Computed values

According to PBEsol+DMFT, L12 Fe3Ge has a largest lasting moment of a d shell in the paramagnet of 1.760 μB, a largest instantaneous moment of a d shell of 2.313 μB and a mass enhancement of the quasiparticles of 4.707. According to PBEsol, BaMgPd2Zn2 (space group P-3m1) (-0.5% biaxial strain in the (11-20) plane) has a volume of 20.7 Å³ per atom. According to PET-OMat-S (machine-learned potential), Ag4Bi2Ca (space group R-3m, rhombohedral) (remark: without LO-TO splitting) has a highest zone-center phonon of 147 cm⁻¹. At the optB86b-vdW level, ZnO (space group F-43m) (-0.8% uniaxial strain along [110]) shows a lowest optical phonon at the zone centre (negative if imaginary) of 376.8 cm⁻¹. At the LDA level, AsO4Ta (space group I4_1/a, tetragonal) (remark: doubtful: it includes the strain energy of another functional's geometry) shows a formation energy of -2.27 eV per atom. At the HSE06+D3(BJ) level, S2Se4Ti3 (space group P3m1, trigonal) (+1% biaxial strain in the (0001) plane) shows a theoretical band gap of 0.00 eV. According to PBEsol, IO6RhSr (space group P312, trigonal) has a hole mass (harmonic mean over directions) of 2.671 m_e, a shear modulus (Hill average) of 45.86 GPa, a Young's modulus (Hill average) of 119.6 GPa, an elastic constant C11 of 216.3 GPa and an elastic constant C12 of 111.5 GPa. According to MACE-MPA-0 (machine-learned potential), InO3Sb (space group Pnma, orthorhombic) has an elastic Debye temperature of 367.9 K. At the AM05 level, ordered Zn0.25Hg0.75Te (space group P-43m, cubic) shows a volume of 33.2 Å³ per atom. At the LDA level, In2Ti2O7 (space group C2/m) shows a mean electronic relative permittivity of 4.594 and a long-wavelength refractive index (mean over directions) of 2.143. At the r²SCAN level, hexagonal lanthanum oxide (space group P-3m1, trigonal) (+2% uniaxial strain along [1-100]) shows an energy relative to the unstrained cell of 1.650 meV/atom and a uniaxial stress, positive in tension of 1.648 GPa. According to HSE06, Au2InSn7 (space group P1, triclinic) (remark: doubtful) has an energy of mixing from AuSn4 and AuIn4 in the Ccce structure of -6.363 meV/atom. At the PBEsol level, BaLaO5Ti2 (space group P4/mmm, tetragonal) shows a density of states within about 0.2 eV of the Fermi level of 0.367 states/eV per atom, a shear modulus (Hill average) of 89.23 GPa, a Young's modulus (Hill average) of 226.3 GPa, an elastic constant C11 of 338.4 GPa, an elastic constant C12 of 129.6 GPa and an elastic constant C13 of 92.62 GPa. According to PBEsol, KRbSe (space group F-43m, cubic) has a shear modulus (Hill average) of 7.44 GPa, a Young's modulus (Hill average) of 19.42 GPa, an elastic constant C11 of 28.78 GPa, an elastic constant C12 of 10.55 GPa and an elastic constant C44 of 6.49 GPa. At the PBEsol level, CdNa2O4Ti (space group I-4, tetragonal) shows a formation energy of -2.09 eV per atom. At the MS-PBEl level, Mo2N3V (space group R32, rhombohedral) shows a density of states within about 0.2 eV of the Fermi level of 0.513 states/eV per atom. At the r²SCAN level, ordered Sn0.2Si0.8 (space group Imma, orthorhombic) shows a volume of 22.6 Å³ per atom. At the PET-MAD-S 1.6 (machine-learned potential) level, ordered Mg0.5Cd0.25Zn0.25Te0.5Se0.5 (space group Pmm2, orthorhombic) shows a formation energy of -0.96 eV per atom. According to r2SCAN+D3(BJ), ordered InSbS1.5Se1.5 (space group R3m, rhombohedral) (-1% biaxial strain in the (0001) plane) has a lowest optical phonon at the zone centre (negative if imaginary) of 18.19 cm⁻¹. According to r²SCAN, SrLaS2F (space group P4/nmm) has a formation energy of -2.96 eV per atom. According to PBEsol, AgAlGe (space group F-43m) has a density of 6.026 g/cm³, a mean distance to the nearest neighbour of 2.648 Å, a lattice constant a of 6.115 Å and a mean distance from the Ag site to its 4 nearest neighbours of 2.648 Å. At the LDA level, Cd2PbSeTe2 (space group Cm, monoclinic) shows a formation energy of -0.29 eV per atom. At the PBEsol level, NbWRu6Si4 (space group I4/mmm) (-0.5% uniaxial strain along [001]) shows a volume of 13.1 Å³ per atom. According to PBEsol, Co2Fe3 (space group C2/m, monoclinic) has a formation energy of 0.01 eV per atom. At the r2SCAN+rVV10 level, ordered ZrS0.75Se0.5Te0.75 (space group P3m1, trigonal) shows a density of 5.242 g/cm³, a mean distance to the nearest neighbour of 2.728 Å, a lattice constant a of 3.723 Å, a lattice constant c of 26.44 Å and a mean distance from the Zr site to its 6 nearest neighbours of 2.745 Å. According to r²SCAN, Ti5Nb (space group Cmmm) has a density of states within about 0.2 eV of the Fermi level of 1.814 states/eV per atom. According to MACE-MPA-0 (machine-learned potential), Ag2Sb (space group Fm-3m, cubic) has a lowest optical phonon at the zone centre (negative if imaginary) of 78.49 cm⁻¹. At the r2SCAN+rVV10 level, Cl4OOsTl (space group C2/m, monoclinic) (+2% biaxial strain in the (100) plane) shows a density of states within about 0.2 eV of the Fermi level of 0.472 states/eV per atom, an energy relative to the unstrained cell of 9.152 meV/atom and a mean in-plane stress, positive in tension of 3.219 GPa. As measured, unstrained BaNb2O6 (P21/c) has a volume of 13.86 Å³/atom (diffraction). At the SevenNet-l3i5 (machine-learned potential) level, barium metaniobate (BaNb2O6) (space group C2/m, monoclinic) (-0.8% uniaxial strain along [001]) shows a volume of 16.3 Å³ per atom. Measurements on PbS (Fm-3m) find a smallest direct gap of 0.41 eV (rocksalt, 300 K). According to r2SCAN0, galena (lead sulfide) has a theoretical smallest direct gap of 1.643 eV. At the PBEsol level, InKNbTe4Tl (space group I222, orthorhombic) shows a formation energy of -0.38 eV per atom. According to N12, AgGaPdPt (space group I4/mmm, tetragonal) has a density of states within about 0.2 eV of the Fermi level of 0.277 states/eV per atom.